DFT results

Measurements on InTe (Fm-3m) find a volume of 29.22 Å³/atom (diffraction). InTe (Pnnm, no. 58) was studied in TPSS, where its cell volume per atom equals 31.5 Å^3/atom. ordered Sn₀.₅Si₀.₅O₂ (Pmn2₁, no. 31) was studied in rigid-ion Morse (force field), where its cell volume per atom equals 10.1 Å^3/atom. Within MACE-MPA-0 (machine-learned potential), Cd2AsF (R-3m) (at 10 GPa) (remark: doubtful: it relaxed to a cell whose proportions differ from the given one's by over 8%) is found to have a cell volume per atom of 16.5 Å^3/atom. SrP2V2O8 (R-3) was studied in PBE+U, where its cell volume per atom equals 12.2 Å^3/atom. In experiments on Si (Fd-3m), the volume is 20.02 Å³/atom (298 K, diffraction). bcc Si (Im3̄m, no. 229) was studied in optB88-vdW, where its cell volume per atom equals 15.8 Å^3/atom. When unstrained BiO4Sb (C2/c) is measured, the volume is 12.86 Å³/atom (293 K, diffraction). Within DFT (PBE), BiO₄Sb (Cmmm, no. 65) (+2.4% [001] uniaxial strain) is found to have a cell volume per atom of 14.9 Å^3/atom. AlKNb₂O₆ (I4̄2m, no. 121) was studied in SevenNet-0 (machine-learned potential), where its cell volume per atom equals 12.1 Å^3/atom. Within r²SCAN+D3(BJ), Mo₂S₈TaW (Imm2, no. 44) (biaxially strained by +2.4% in the (010) plane) is found to have a cell volume per atom of 19.0 Å^3/atom. Within SevenNet-0 (machine-learned potential), IrMn₃ (P6₃/mmc, no. 194) (+4.5% [11̄00] uniaxial strain) is found to have a cell volume per atom of 11.8 Å^3/atom. K₂O₆WZr (P4/mmm, no. 123) (biaxially strained by -1.6% in the (100) plane) was studied in DFT (PBEsol), where its cell volume per atom equals 12.8 Å^3/atom. C₂CdInLa₆ (P4/mmm, no. 123) (biaxially strained by +2.4% in the (110) plane) was studied in DFT (PBEsol), where its cell volume per atom equals 28.3 Å^3/atom. Within DFT-LDA, Cl₂Ti (P3̄m1, no. 164) is found to have a cell volume per atom of 17.8 Å^3/atom. Within DFT (PBEsol), ordered In₀.₅Al₀.₅P₀.₂₅As₀.₇₅ (Cm, no. 8) is found to have a cell volume per atom of 24.7 Å^3/atom. Ag₅Ni₄Sn₃ (P3m1, no. 156) was studied in vdW-DF2, where its cell volume per atom equals 18.8 Å^3/atom. GePb₂Pd₃ (R3̄m, no. 166) was studied in PET-MAD-S 1.6 (machine-learned potential), where its cell volume per atom equals 19.1 Å^3/atom. NiRu (R3̄m, no. 166) (biaxially strained by +1.5% in the (0001) plane) was studied in DFT (PBE), where its cell volume per atom equals 12.8 Å^3/atom. Ba2SrTi3O9 (P4/mmm) was studied in r2SCAN meta-GGA, where its cell volume per atom equals 12.5 Å^3/atom. In the lab, NiSbTi (F-43m) shows a volume of 16.87 Å³/atom (diffraction). half-Heusler NiSbTi was studied in DFT (PBEsol), where its cell volume per atom equals 16.9 Å^3/atom. Pt₂Si₃V (Pmc2₁, no. 26) was studied in DFT (PBEsol), where its cell volume per atom equals 14.1 Å^3/atom. Within MACE-MPA-0 (machine-learned potential), Na6BiSbO8 (P2) is found to have a cell volume per atom of 13.2 Å^3/atom. Within SCAN, N₅Ta₄V (P6̄m2, no. 187) is found to have a cell volume per atom of 10.3 Å^3/atom. ordered Cd₀.₄Zn₀.₆S (R3m, no. 160) (biaxially strained by -1% in the (112̄0) plane) was studied in PET-OMat-S+D3(BJ) (machine-learned potential), where its cell volume per atom equals 21.4 Å^3/atom. Within DFT (PBEsol), ordered In₀.₅Al₀.₅As₀.₅Sb₀.₅ (P4̄m2, no. 115) is found to have a cell volume per atom of 28.5 Å^3/atom. As measured, unstrained F2Sr (Fm-3m) has a volume of 16.26 Å³/atom (diffraction). Within WC, cubic F₂Sr (biaxially strained by -0.5% in the (110) plane) is found to have a cell volume per atom of 15.7 Å^3/atom.